1. Ti$_2$Ir$_2$Zn (P4/mbm, #127), on the lattice of Hf2Ir2Zn: r2SCAN meta-GGA electronic density of states near the Fermi level (within about 0.2 eV) 0.712 states/eV per atom
2. TaSn$_2$S$_6$ (R-3, #148), on the lattice of VSn2S6: r2SCAN+D3(BJ) electronic density of states near the Fermi level (within about 0.2 eV) 0.208 states/eV per atom
3. Sc2ZrIn (P4/mmm): DFT (PBEsol) electronic density of states near the Fermi level (within about 0.2 eV) 0.940 states/eV per atom, average electron speed at the Fermi level 2.931 10⁵ m/s, VRH shear modulus G 44.09 GPa, aggregate Young's modulus Y (VRH) 111.1 GPa, elastic tensor component C$_{11}$ 132.1 GPa, elastic tensor component C$_{12}$ 32.62 GPa
4. Co$_2$B (I4/mcm, #140): r2SCAN meta-GGA electronic density of states near the Fermi level (within about 0.2 eV) 0.477 states/eV per atom, spin polarisation of the electronic states near the Fermi level -51.34 %, maximum site-projected spin moment 1.437 μ_B; vs experiment: ordered moment = 0.76 μB (tetragonal I4/mcm, for Co, magnetization)
5. Ir3Si (I4/mcm), +4.5% biaxial strain in the (001) plane: vdW-DF-C09 electronic density of states near the Fermi level (within about 0.2 eV) 0.892 states/eV per atom
6. Ti$_2$Ag$_3$ (I4/mmm, #139): DFT-LDA electronic density of states near the Fermi level (within about 0.2 eV) 1.227 states/eV per atom, spin polarisation of the electronic states near the Fermi level -2.09 %, maximum site-projected spin moment 0.332 μ_B
7. body-centered tetragonal Sn (I4/mmm, #139): DFT-LDA electronic density of states near the Fermi level (within about 0.2 eV) 0.527 states/eV per atom, average electron speed at the Fermi level 15.34 10⁵ m/s
8. AuCu3-type YPd$_3$: DFT (PBEsol) electronic density of states near the Fermi level (within about 0.2 eV) 0.546 states/eV per atom, average electron speed at the Fermi level 4.195 10⁵ m/s, VRH shear modulus G 63.51 GPa, aggregate Young's modulus Y (VRH) 166.6 GPa, elastic tensor component C$_{11}$ 206.7 GPa, elastic tensor component C$_{12}$ 117.3 GPa